Computed values

Q: What does HSE06 hybrid DFT give for (C6H8N2)(C6Br2F4) (P-1, No. 2)?
A: The computed minimum direct band gap is 4.43 eV and the computed electronic band gap E_g with SOC included is 4.20 eV.

Task: estimate the HSE06 hybrid DFT result for Sc4In2O9 (P-3c1, No. 165).
Answer: computed minimum direct band gap 5.43 eV and computed electronic band gap E_g with SOC included 5.43 eV

Task: estimate the HSE06 hybrid DFT result for C6H19N4O7P (P2_1, No. 4).
Answer: computed minimum direct band gap 6.83 eV and computed electronic band gap E_g with SOC included 6.81 eV

Task: estimate the HSE06 hybrid DFT result for Ca5As2OS (Cmc2_1, No. 36).
Answer: computed minimum direct band gap 1.93 eV and computed electronic band gap E_g with SOC included 1.92 eV

Q: What does HSE06 hybrid DFT give for ScCmSe3 (Cmcm, No. 63)?
A: The computed minimum direct band gap is 0.93 eV and the computed electronic band gap E_g with SOC included is 0.84 eV.

Task: estimate the HSE06 hybrid DFT result for Ba3In2Sb4 (C2/c, No. 15).
Answer: computed minimum direct band gap 1.00 eV, computed electronic band gap E_g with SOC included 0.75 eV and computed lowest direct energy gap with spin–orbit effects 0.88 eV

Q: What does HSE06 hybrid DFT give for TlSrFeCl5 (C2/c, No. 15)?
A: The computed minimum direct band gap is 3.67 eV and the computed electronic band gap E_g with SOC included is 3.59 eV.

Q: What does HSE06 hybrid DFT give for La2MgS4 (Pnma, No. 62)?
A: The computed minimum direct band gap is 3.71 eV and the computed electronic band gap E_g with SOC included is 3.70 eV.

Experiment gives Bi2Hg3S2Cl8 (C2/m) a band gap of 3.26 eV (optical measurement).
Task: estimate the HSE06 hybrid DFT result for Bi2Hg3S2Cl8 (C2/m, No. 12).
Answer: computed minimum direct band gap 4.12 eV, computed electronic band gap E_g with SOC included 3.37 eV and computed lowest direct energy gap with spin–orbit effects 3.37 eV

Task: estimate the HSE06 hybrid DFT result for ReSbOF10 (Cmmm, No. 65).
Answer: computed minimum direct band gap 4.39 eV, computed electronic band gap E_g with SOC included 4.34 eV and computed lowest direct energy gap with spin–orbit effects 4.35 eV

Q: What does r2SCAN meta-GGA give for NaTm(SeO4)2 (P-1, No. 2) (remark: 4f levels left out)?
A: The computed minimum direct band gap is 4.30 eV.

Task: estimate the HSE06 hybrid DFT result for Sn2OBrF (Cmme, No. 67).
Answer: computed minimum direct band gap 2.67 eV, computed electronic band gap E_g with SOC included 2.38 eV and computed lowest direct energy gap with spin–orbit effects 2.65 eV

Task: estimate the HSE06 hybrid DFT result for HfTaN3 (Pnma, No. 62).
Answer: computed minimum direct band gap 0.53 eV, computed electronic band gap E_g with SOC included 0.55 eV and computed lowest direct energy gap with spin–orbit effects 0.55 eV

Task: estimate the HSE06 hybrid DFT result for teschemacherite (NH4HCO3).
Answer: computed minimum direct band gap 7.29 eV and computed electronic band gap E_g with SOC included 7.29 eV

Task: estimate the HSE06 hybrid DFT result for LiCuZrSeS2 (Cmcm, No. 63).
Answer: computed minimum direct band gap 0.92 eV and computed electronic band gap E_g with SOC included 0.92 eV

Task: estimate the HSE06 hybrid DFT result for C4H10N12O8 (C2/c, No. 15).
Answer: computed minimum direct band gap 4.56 eV and computed electronic band gap E_g with SOC included 4.30 eV